First-principles data

As measured, Zr0.5Ti0.5Se2 (P2/m) has a volume of 23.13 Å³/atom (diffraction). PBEsol predicts that ordered Zr₀.₅Ti₀.₅Se₂ [No. 119] has an atomic volume of 23 Å³ per atom.
In experiments on HgS (F-43m), the volume is 25.05 Å³/atom (diffraction). LDA predicts that zinc blende mercury(II) sulfide has an atomic volume of 25 Å³ per atom.
PBEsol gives ordered TiGa₀.₅Al₀.₅ [No. 65] a frequency of the lowest Γ-point optical mode (negative values denote imaginary frequencies) of 128.2 1/cm.
r²SCAN predicts that BaAl₄ [No. 139] ((001) biaxial strain, ε = +4.5%) has a DOS near EF (about ±0.2 eV) of 0.303 states/eV per atom, an elastic strain energy of 27.56 meV atom⁻¹ and a direction-averaged in-plane stress σip (positive for tension) of 3.763 GPa.
PBEsol predicts that ZnTe₂O₅ [No. 60] has a calculated band gap Eg of 2.3 eV.
PBEsol predicts that Zr₅C₂N₃ [No. 12] (lattice parameters set to Ti₅C₂N₃ values) has a DOS near EF (about ±0.2 eV) of 0.221 states/eV per atom.
PBE gives HfAl [P-6m2] a frequency of the lowest Γ-point optical mode (negative values denote imaginary frequencies) of 149.8 1/cm.
PBE gives Gd₂CoGa₄Al₄ [No. 123] (shear strain of +2.4% between the [110] and [001] directions) a calculated band gap Eg of 0.0 eV.
Measurements on BaB2TiO6 (R-3) find a = 5.026, c = 16.397 Å (single crystal, single-crystal X-ray diffraction). PBEsol gives dolomite-type BaB₂TiO₆ [No. 148] a unit cell dimension a of 5.028 Å, a c-axis lattice parameter of 16.30 Å, a density ρ of 4.226 g/cm^3, an average nearest-neighbor distance of 1.571 Å, a minimum first-shell distance around O of 1.376 Å and a largest O–ligand distance in the first coordination shell of 1.376 Å.
PET-OMat-S (machine-learned potential) predicts that Sr2ZrHfO6 [I4/m] (-1.5% biaxial strain in the (110) plane) has an elastic strain energy of 7.272 meV atom⁻¹ and a direction-averaged in-plane stress σip (positive for tension) of -5.668 GPa.
LAK predicts that BaSrTiSnO₆ [No. 216] has a calculated minimum direct band gap of 3.773 eV.
PBE predicts that columbium carbide (NbC) [No. 186] (lattice parameters set to NbN values) has an average nearest-neighbor distance of 2.055 Å and a mean distance between the carbon site and the 4 closest atoms of 2.064 Å.
PBE predicts that Ba₂ZrTiO₆ [No. 123] (uniaxially strained by -1.2% along [110]) has an atomic volume of 14 Å³ per atom.
PBEsol gives CoHgPb₄ [No. 97] a DOS near EF (about ±0.2 eV) of 0.867 states/eV per atom, a spin polarisation of the electronic states near the Fermi level of -49.51 % and a maximum site-projected spin moment of 1.194 μ_B.
PBEsol gives PbSi₃Ge₄ [No. 156] an atomic volume of 23 Å³ per atom.
PET-OMat-S+D3(BJ) (machine-learned potential) predicts that a freestanding sheet of SnSSe has a mean in-plane stiffness (2D Young's modulus) of 59.36 N/m.